Formula  Symmetry  Case  Method  Remark  Result  measured
LaNbO4  I41/amd  -  HSE06  -  calculated energy band gap 5.82 eV  LaNbO4 (C2/c): optical gap 4.35 eV (from a fit that allows for excitons, at an unstated temperature, by diffuse reflectance, on a powder)
AlInNb2O8  Cm  -  PBEsol  -  polycrystalline P-wave velocity 7.103 km s⁻¹; shear sound speed (polycrystalline) 3.355 km s⁻¹; Debye temperature from elastic constants 477.9 K  -
bismuthinite (bismuth sulfide)  Pnma  [010], [100] shear strain component = +2.4%  HSE06+D3  -  frequency of the lowest Γ-point optical mode (negative values denote imaginary frequencies) 16.60 cm⁻¹  -
eta-Ti3N2  R-3m  -  HSE06  -  E_f -1.23 eV atom⁻¹  -
Cr2CoAl3  P4/mmm  -  MACE-MPA-0 (machine-learned potential)  not the ground state  frequency of the lowest Γ-point optical mode (negative values denote imaginary frequencies) 143.9 cm⁻¹  -
RbCdSbBr3Cl3  P1  ε_[100] = +1.6%, uniaxial  PBEsol  -  V/N 34.6 Å3/atom  -
AgCuCdGeS4  I-4  -  r2SCAN  -  D_calc 4.726 g/cm3; average distance from each atom to its closest neighbor 2.328 Å; lattice parameter a 5.611 Å; unit cell dimension c 10.82 Å; mean distance between the germanium site and the 4 closest atoms 2.247 Å  -
Ba2SrLa3Ca6  I4mm  +3% isotropic strain within the (110) plane  HISS  -  calculated energy band gap 0.00 eV  -
Zr4PdAu  I422  -  EAM (force field)  without LO-TO splitting  maximum zone-center phonon frequency (no LO-TO splitting) 206 cm⁻¹  -
germanium disulfide (GeS2)  P21/c  -  HSE06+D3(BJ)  -  calculated energy band gap 3.31 eV  GeS2 (amorphous): optical gap 3.2 eV (298 K, approximate)
Cu3TaS3Te  R3m  -  PBEsol  -  directional harmonic mean hole mass ⟨1/mh*⟩⁻¹ 0.570 m_0; Hill-averaged shear modulus GH 28.50 GPa; Hill Young's modulus EH 70.61 GPa; elastic tensor component C11 77.69 GPa; elastic tensor component C12 22.40 GPa  -
SrHgAsH  P3m1  -  r2SCAN  doubtful: two programs disagree under PBEsol  me* 0.21 m_0  -
Ta2WO8  Cm  -  PBEsol  -  V/N 13.8 Å3/atom  -
BaSr3AsGe3  Pmm2  -  MS-PBEl  -  calculated energy band gap 0.00 eV  -
Rh3Co2  I4/mmm  -  PBEsol+SOC  -  calculated energy band gap 0.00 eV  -
In3AlS6  Cm  under an applied pressure of 6 GPa  HSE06+D3  -  V/N 20.1 Å3/atom  -